First-principles data

When the neutral Sn vacancy in cubic barium stannate (supercell of 40 atoms) is calculated with PBE, the mean radial shift ⟨Δr⟩ of the defect's first neighbours (negative if inward) is 0.116 Å and the maximum displacement of a host atom from its unrelaxed position is 0.133 Å.
When galena (lead sulfide) (space group Fm-3m) is calculated with PBE, the mean atomic volume is 27 Å³/atom. Experiment gives it a volume of 26.06 Å³/atom (250 K, diffraction).
When the (010) facet of orthorhombic HfTiCSi (space group Pmc2_1) (film thickness 4.8 Å) is calculated with PBE, the surface energy per unit area is 1.9 J m⁻².
When β-germanium nitride is calculated with SevenNet-0 (machine-learned potential), the mean atomic volume is 13 Å³/atom.
We ran PBE on triclinic ordered Si0.5Ge1.5N2O (space group P1) and found that its average distance d_avg from Ge to the 4 nearest atoms is 1.830 Å.
When BaAlSi (space group P-6m2) is calculated with PBE, the mean atomic volume is 28 Å³/atom.
We ran LDA on an atomically thin sheet of orthorhombic ordered HfAsBr0.5I0.5 (space group Pmm2) (number of layers: 2) and found that its DOS within ~0.2 eV of E_F is 0.106 states/eV per atom.
We ran PET-OMat-S (machine-learned potential) on Ni3Ti-type TiPd3 and found that its mean atomic volume is 15 Å³/atom. In experiments on TiPd3 (Pm-3m), the volume is 13.94 Å³/atom (diffraction).
When a neutral Sc antisite on the In site in orthorhombic Sc2InN3 (space group Immm) (30-atom simulation cell, with respect to the elemental phases) is calculated with PBEsol, the energy of formation is -4.7 eV.
When monoclinic ScInO3 (space group C2/m) is calculated with MACE-MPA-0 (machine-learned potential), the elastic-constant Debye temperature T_D is 422.8 K.
When the (110) facet of cubic aluminum antimonide (film thickness 10.9 Å) is calculated with HSE06 (remark: doubtful: the step to a band edge, which was taken from another method's bands, may not hold here), the CBM depth below vacuum is 4.2 eV. Experiment gives it an electron affinity of 3.65 eV (single crystal, (110) face, photoelectric threshold minus gap).
When B20 ruthenium monosilicide is calculated with PBEsol, the lattice parameter a is 4.695 Å, the D_calc is 8.289 g cm⁻³, the mean NN distance is 2.387 Å and the shortest interatomic distance is 2.387 Å. Experiment gives RuSi (P213) a = 4.703 Å (FeSi type) and a density of 8.3 g/cm³ (cubic, T^4).
We ran PBE on the (11-20) surface of AuPdSn2 (space group P-3m1) (8.5 Å film) and found that its mean NN distance is 2.747 Å, its separation of the film's two opposite outermost atomic planes is 6.382 Å and its shortest interatomic distance is 2.687 Å.
When monoclinic ordered Ge0.5Si0.5O2 (space group Pc) is calculated with PBE, the mean atomic volume is 16 Å³/atom.
When Nb3Sb (space group Pm-3n) is calculated with LDA (VWN), the DOS within ~0.4 eV of E_F is 0.762 states/eV per atom.
When a (0001) surface slab of cobalt (roughly 8 Å in thickness, outermost Co sites occupied by Ir) is calculated with PBEsol, the mean NN distance is 2.435 Å, the thickness excluding van der Waals radii is 6.258 Å and the minimum distance d_min from a substitution site to any atom in the rest of the slab is 2.574 Å.